Calculated properties

Nb (niobium metal) (space group Im-3m) (at p = 6 GPa) was studied in MACE-MPA-0 (machine-learned potential), where its volume equals 17.6 A^3/atom. Experimentally, Nb (Im-3m) at ambient pressure has a volume of 18.07 Å³/atom (diffraction).
InGaN₂ (space group P3m1) ([0001] axis strained uniaxially by -0.5%) was studied in GFN1-xTB (tight binding), where its volume equals 14.9 A^3/atom.
Within PET-OMAD-S (machine-learned potential), PbNbO₃ (space group Pm-3m) ((001) plane strained biaxially by -1.2%) is found to have a volume of 13.0 A^3/atom.
Within MACE-MPA-0 (machine-learned potential), TiWAg2S4 (space group P3m1) (at 1 GPa) is found to have a volume of 18.3 A^3/atom.
Within DFT (PBE), rock salt zinc(II) oxide (space group Fm-3m) is found to have a volume of 10.2 A^3/atom. When ZnO (P63mc) is measured, the volume is 11.90 Å³/atom (293 K, diffraction).
Ge₂BiSbTe₅ (space group R3m) was studied in optB88-vdW, where its volume equals 33.5 A^3/atom.
HfZrTi₂O₈ (space group Pmm2) was studied in DFT (PBEsol), where its volume equals 9.9 A^3/atom.
Within DFT (PBEsol), TiTaW₆ (space group Pmmm) ((001) plane strained biaxially by -0.8%) is found to have a volume of 15.7 A^3/atom.
SrGa₂ (strontium digallide) (space group P6/mmm) ([1-100] axis strained uniaxially by -4.5%) was studied in optB88-vdW, where its volume equals 25.6 A^3/atom.
Cs₂Li₄Fe₂O₅ (space group P2₁/c) was studied in PBE+U, where its volume equals 17.5 A^3/atom.
Within DFT (PBE), Pt₂Co₃AgAl₆ (space group P-3m1) is found to have a volume of 13.5 A^3/atom.
Within SevenNet-0 (machine-learned potential), PbZrO₃ (PZO) (space group Amm2) is found to have a volume of 15.2 A^3/atom. In experiments on it, the volume is 14.36 Å³/atom (diffraction).
NiO (nickel(II) oxide) (space group Fm-3m) ((110) plane strained biaxially by -0.8%) was studied in MACE-MPA-0 (machine-learned potential) (remark: not the ground state), where its volume equals 9.5 A^3/atom. When unstrained NiO (Fm-3m) is measured, the volume is 9.11 Å³/atom (diffraction).
Cs₂CuInI₆ (space group Fm-3m) was studied in DFT (PBE), where its volume equals 40.9 A^3/atom.
Within SevenNet-0 (machine-learned potential), LaScO₃ (lanthanum scandate) (space group P3m1) is found to have a volume of 14.3 A^3/atom. Experiment gives LaScO3 (Pnma) a volume of 13.31 Å³/atom (diffraction).
Within vdW-DF-cx, C15 CaAl₂ (at p = 1.5 GPa) is found to have a volume of 20.6 A^3/atom. When CaAl2 (Fd-3m) at ambient pressure is measured, the volume is 21.49 Å³/atom (diffraction).